## MnP-type RuP (100), 11.0 Å thick film
PBEsol results
WF: 5.02 eV

## hafnium cobalt nickel silicide (HfCoNiSi2) (#119), (100) surface plane, 7.5 Å thick film
PBEsol results
WF: 4.58 eV

## WSSe (#160), 2D sheet, 4L
SCAN results
remark: doubtful
WF: 5.84 eV

## In (100) (#139), 3.8 Å thick film
LDA results
WF: 3.95 eV
lab value: In (I4/mmm): work function 4.12 eV

## LiRuGa2 intermetallic, thin (110)-oriented layer, thickness ~11 Å, Si replacing the outermost Ga atoms
RPBE results
WF: 3.90 eV

## NiFe intermetallic (#166), (10-10) surface plane, 3.6 Å thick film
PBE results
WF: 4.52 eV

## calcium copper oxide (Ca2CuO3) (#71), (001) surface plane, 6.0 Å thick film
LDA+U results
WF: 3.24 eV

## In6Al intermetallic (#12), (110) surface plane, 9.6 Å thick film
r2SCAN+D3(BJ)-ATM results
WF: 4.08 eV

## AlCu intermetallic (#166), (11-20) surface plane, 8.3 Å thick film
PBEsol results
WF: 4.52 eV

## TiVO4 (Cmmm), (100) surface, 9.8 Å film
AM05 results
WF: 5.82 eV

## L12 La3In (111) (#221), 8.8 Å thick film
PBE results
WF: 3.06 eV

## Pt2CdSn intermetallic (#187), (11-20) surface plane, 8.3 Å thick film
LDA results
WF: 4.79 eV

## TiNb2CN2 (010) (#44), 8.7 Å thick film
PBEsol results
WF: 3.12 eV

## AgNiIn intermetallic (#107), (100) surface plane, 9.4 Å thick film
PBEsol results
WF: 4.37 eV

## hafnium tantalum carbide (Hf2TaC3) (#139), (001) surface plane, 6.9 Å thick film
PBEsol results
WF: 3.48 eV

## magnesium copper oxide (MgCuO3) (#148), (0001) surface plane, 13.7 Å thick film
r2SCAN results
WF: 7.68 eV

## calcium palladium arsenide (CaPd2As2) (#139), (100) surface plane, 4.3 Å thick film
r2SCAN results
WF: 4.15 eV

## CdGeSe3 (R3m), sheet, 3 layers
rVV10 results
remark: doubtful
WF: 6.36 eV

## GdZn (Pm-3m), (110) surface, 5.1 Å film
PBE results
WF: 3.29 eV

## TaS2, Bi substituting for Ta in a sheet, under +4% of biaxial strain in its plane, 1 in 12
PBE results
WF: 5.95 eV

## Ta3Ge4Si2 (001) (#21), 13.4 Å thick film
PBE results
WF: 4.51 eV

## 4H-Ag (0001), 12.1 Å thick film
PBEsol results
WF: 4.56 eV
lab value: Ag (Fm-3m): work function 4.64 eV

## FeB-type YNi (010), 8.2 Å thick film
PBE results
WF: 3.39 eV

## TiH2, (111) film, about 10 Å thick
LDA results
WF: 4.64 eV

## titanium niobium oxide (TiNbO4), thin (100)-oriented layer, approximately 10 Å in thickness, {110}-oriented in the parent tetragonal frame, sulfur in place of the outermost oxygen
PBE results
WF: 5.27 eV

## layered LiCoO2 (11-20), 5.6 Å thick film
PBEsol results
WF: 4.37 eV
lab value: LiCoO2 (R-3m): work function 4.36 eV (p-type)

## NiAs-type NiTe (P63/mmc), (11-20) surface, 4.0 Å film
PBEsol results
WF: 4.30 eV

## molybdenum rhenium sulfide (MoReS4) (#6), 2D sheet, 2L
LDA results
WF: 4.66 eV

## CoNiGeSi (P21), (100) surface, 13.7 Å film
WC results
WF: 4.66 eV

## CrAs (Pnma), (010) surface, 7.2 Å film
PBEsol results
WF: 4.81 eV

## TaWGe2Si2, thin (100)-oriented layer, with a thickness of about 8 Å, orientation given in the ordered crystal's own axes
PW91 results
WF: 4.33 eV

## lanthanum iron germanide (LaFe2Ge2) (#139), (100) surface plane, 8.2 Å thick film
PBEsol results
remark: doubtful
WF: 4.17 eV